First-principles data

With LAK, we obtain for half-Heusler TiPtGe [F-43m] a lowest optical phonon at the zone centre (negative if imaginary) of 210.1 cm⁻¹. Calculations on monoclinic AlNiF5 [No. 12] (-0.8% biaxial strain in the (001) plane) with CHGNet 0.3.0 (machine-learned potential) yield an energy relative to the unstrained cell of 1.089 meV/atom and a mean in-plane stress, positive in tension of -1.861 GPa. Calculations on Sb2CO5 [Imm2] (at 4.5 GPa) with LDA yield a theoretical band gap of 0.94 eV. With r2SCAN, we obtain for GeCPb6 [Cm] a density of 9.440 g/cm³, a mean distance to the nearest neighbour of 2.563 Å, a lattice constant a of 19.76 Å, a lattice constant b of 3.582 Å, a lattice constant c of 6.945 Å and a β of the conventional cell of 108.1 °. Calculations on tetragonal ordered CuIn0.5Al0.5Te2 [No. 82] with optB88-vdW yield a volume of 29.6 Å³ per atom. With r2SCAN, we obtain for trigonal VBiCs4Cl12 [No. 164] a magnetic moment of 0.02 μB per atom. With PBEsol, we obtain for rhombohedral ReSSe [No. 160] a density of states within about 0.2 eV of the Fermi level of 0.744 states/eV per atom and a mean Fermi velocity of 3.285 10⁵ m/s. Calculations on tetragonal LaTeCl [No. 129] (-2.4% uniaxial strain along [110]) with r2SCAN yield an electron effective mass of 0.43 electron masses. With rigid-ion Morse (force field), we obtain for ZrO2 [Pca21] (-1.2% uniaxial strain along [100]) an energy relative to the unstrained cell of 2.140 meV/atom and a uniaxial stress, positive in tension of -5.080 GPa. With PET-OMat-S (machine-learned potential), we obtain for trigonal Co2PdSi6 [No. 164] (remark: without LO-TO splitting) a highest zone-center phonon of 367 cm⁻¹. Calculations on 3R-calcium disilicide (+2.4% biaxial strain in the (0001) plane, other dimensions held) with PBEsol yield a mean distance to the nearest neighbour of 2.662 Å, a shortest distance from Si to its first shell of neighbours of 2.448 Å and a longest distance from Si to its first shell of neighbours of 2.448 Å. Calculations on monoclinic TiNb2N3 [No. 10] with PET-OMat-S (machine-learned potential) yield a lowest optical phonon at the zone centre (negative if imaginary) of -174.9 cm⁻¹. With PBEsol, we obtain for trigonal GaIn2Sb3 [No. 156] (+3% biaxial strain in the (10-10) plane) a theoretical band gap of 0.00 eV. Calculations on rhombohedral ordered LiTa0.5Nb0.5O3 [No. 146] (at 6 GPa) with PET-MAD-S 1.6 (machine-learned potential) yield a volume of 10.4 Å³ per atom. With PBEsol, we obtain for B7N4P3 [R3m] (-1.5% biaxial strain in the (0001) plane) a volume of 8.0 Å³ per atom. Calculations on Sr2MnFeO6 [P4/mmm] (+0.8% biaxial strain in the (100) plane) with MACE-MPA-0 (machine-learned potential) yield a volume of 12.1 Å³ per atom. Calculations on tetragonal Sn2ScNaO6 [No. 121] with PW91 yield an electron effective mass of 0.31 electron masses. Calculations on fluorite-type tin(IV) oxide with PBE yield a volume of 11.4 Å³ per atom. When SnO2 (P42/mnm) is measured, the volume is 11.91 Å³/atom (diffraction). With PET-OMat-S (machine-learned potential), we obtain for monoclinic NiPt2CoFe4 [No. 8] (-1.5% biaxial strain in the (001) plane) an energy relative to the unstrained cell of 4.344 meV/atom and a mean in-plane stress, positive in tension of -3.792 GPa. With Stillinger-Weber (force field), we obtain for hexagonal cadmium(II) telluride (remark: without LO-TO splitting) a highest zone-center phonon of 204 cm⁻¹. Measurements on CdTe (F-43m) find a highest zone-centre phonon of 141 cm⁻¹ (Raman scattering). With PBE, we obtain for cubic ZnBe3Se4 [No. 215] a density of 4.493 g/cm³, a mean distance to the nearest neighbour of 2.288 Å, a lattice constant a of 5.324 Å and a mean distance from the Be site to its 4 nearest neighbours of 2.268 Å. Calculations on trigonal In3Te2S [No. 164] (+0.75% biaxial strain in the (0001) plane) with MACE-MPA-0 (machine-learned potential) yield a volume of 28.5 Å³ per atom. Calculations on rhombohedral Sn4As3 [No. 166] with LDA (remark: doubtful: it includes the strain energy of another functional's geometry) yield a formation energy of -0.10 eV per atom. With PBEsol, we obtain for monoclinic ordered Ga0.5Al0.5As0.5P0.5 [No. 8] (+3% uniaxial strain along [100]) a hole mass (harmonic mean over directions) of 0.222 m_e, an energy relative to the unstrained cell of 7.038 meV/atom and a uniaxial stress, positive in tension of 3.513 GPa. Calculations on orthorhombic caesium lead bromide [No. 62] with HSE06@PBE yield a theoretical smallest direct gap of 3.750 eV. With SevenNet-l3i5 (machine-learned potential), we obtain for monoclinic BaNCOCl [No. 11] a bulk modulus of 30 GPa. Calculations on orthorhombic SnSi2 [No. 74] with PBEsol yield a bulk modulus of 71 GPa. Calculations on a sheet of ZrCl (-0.8% biaxial strain in its plane) with LDA yield a density of states within about 0.2 eV of the Fermi level of 0.268 states/eV per atom, an energy relative to the unstrained cell of 1.395 meV/atom and a mean in-plane stress, positive in tension of -1.191 N/m. With GW (G0W0@PBE), we obtain for Sc2AlN3 [P-3m1] a theoretical band gap of 1.32 eV. With PBEsol, we obtain for cubic MnFe3 [No. 221] (remark: doubtful) an elastic constant C44 of 253.1 GPa, a Drude plasma energy (mean over directions) of 7.093 eV, a Poisson's ratio (Hill average) of 0.269, a longitudinal speed of sound in a polycrystal of 7.715 km/s, a transverse speed of sound in a polycrystal of 4.339 km/s and an elastic Debye temperature of 668.1 K. With EAM (force field), we obtain for orthorhombic Al3Cu2 [No. 71] (+1.6% uniaxial strain along [100], other dimensions held) an energy relative to the unstrained cell of 3.450 meV/atom and a uniaxial stress, positive in tension of 5.156 GPa. With LDA (VWN), we obtain for rhombohedral Ni3FeS8 [No. 148] a density of states within about 0.4 eV of the Fermi level of 0.684 states/eV per atom.